Within r²SCAN+rVV10, CaSnBr4 (space group C2/m) is found to have a mean atomic volume of 33.0 Å³/atom.
CuRhF6 (space group R-3) was studied in r²SCAN, where its mean atomic volume equals 11.4 Å³/atom.
CeCo2Al9 (space group P6/mmm, No. 191) was studied in r²SCAN, where its mean atomic volume equals 17.0 Å³/atom.
Within r²SCAN, Na2PuF6 (space group P3) is found to have a mean atomic volume of 12.4 Å³/atom.
Within r²SCAN, Mn9Be4Ga3 (space group P4/mmm) is found to have a mean atomic volume of 12.0 Å³/atom.
Within r²SCAN, Cr5ReB3 (space group Ima2, No. 46) is found to have a mean atomic volume of 9.7 Å³/atom.
CaMg3Cd2P4 (space group P-3m1, No. 164) was studied in r²SCAN, where its mean atomic volume equals 20.9 Å³/atom.
Within r²SCAN, LaRhH6 (space group R-3m) is found to have a mean atomic volume of 9.6 Å³/atom.
SiNF7 (space group R3m, No. 160) was studied in r²SCAN+rVV10, where its mean atomic volume equals 15.9 Å³/atom.
Within r²SCAN+U, lithium gallate (LiGaO2) (space group Cmc21, No. 36) (ISPIN = 1) is found to have a mean atomic volume of 9.0 Å³/atom. In experiments on LiGaO2 (Pna21), the volume is 10.75 Å³/atom (diffraction).
FeRhGe (space group F-43m, No. 216) was studied in r²SCAN, where its mean atomic volume equals 15.9 Å³/atom.
Within r²SCAN, FeSbO4 (space group P-421m) is found to have a mean atomic volume of 11.0 Å³/atom.
Within r²SCAN+rVV10, LiMo2S4F (space group P-3m1, No. 164) is found to have a mean atomic volume of 16.1 Å³/atom.
Within HSEsol, RbCdP (space group I41md, No. 109) is found to have a mean atomic volume of 27.5 Å³/atom.
strontium hydroxide (Sr(OH)2) (space group Cm, No. 8) was studied in r²SCAN+rVV10, where its mean atomic volume equals 13.0 Å³/atom.
Hf3Os2CuBe (space group I4mm, No. 107) was studied in r²SCAN, where its mean atomic volume equals 16.1 Å³/atom.
Na2ThN2 (space group P-3m1, No. 164) was studied in r²SCAN, where its mean atomic volume equals 15.8 Å³/atom.
Fe2RhSi (space group P42/mmc, No. 131) was studied in r²SCAN, where its mean atomic volume equals 12.1 Å³/atom.
Within r²SCAN, Cs8Te3 (space group Pmmm, No. 47) is found to have a mean atomic volume of 68.3 Å³/atom.
LuY2CuS4 (space group P4/mmm) was studied in r²SCAN, where its mean atomic volume equals 19.9 Å³/atom.
Sc2AlSi (space group Fm-3m) was studied in GGA-PBE, where its mean atomic volume equals 18.7 Å³/atom.
BaSrCo2O5 (space group P4/mmm, No. 123) was studied in r²SCAN+U, where its mean atomic volume equals 13.2 Å³/atom.
Zr3Cu4Ge2 (space group P-62m, No. 189) was studied in GGA-PBE, where its mean atomic volume equals 16.1 Å³/atom.
LuPaO4 (space group Pmmn, No. 59) was studied in r²SCAN, where its mean atomic volume equals 12.7 Å³/atom.
zinc chromate (ZnCrO4) (space group I-4, No. 82) was studied in r²SCAN+U, where its mean atomic volume equals 18.9 Å³/atom.
Within HSE06, CaMoF6 (space group Fm-3m, No. 225) is found to have a mean atomic volume of 18.7 Å³/atom.
Within r²SCAN, Mn4Pd (space group I4/mmm, No. 139) is found to have a mean atomic volume of 14.8 Å³/atom.
Within r²SCAN+D4, ordered AuBr0.75Cl0.25 (space group Imm2, No. 44) is found to have a mean atomic volume of 27.4 Å³/atom.
PtBrCl (space group Cm, No. 8) was studied in r²SCAN+rVV10, where its mean atomic volume equals 25.1 Å³/atom.
ZnTlP (space group P213) was studied in r²SCAN, where its mean atomic volume equals 23.2 Å³/atom.
NiCoMnF6 (space group Cmmm, No. 65) was studied in r²SCAN+U, where its mean atomic volume equals 12.0 Å³/atom.
Li4GdLuIn2 (space group P4/mmm, No. 123) was studied in r²SCAN, where its mean atomic volume equals 19.8 Å³/atom.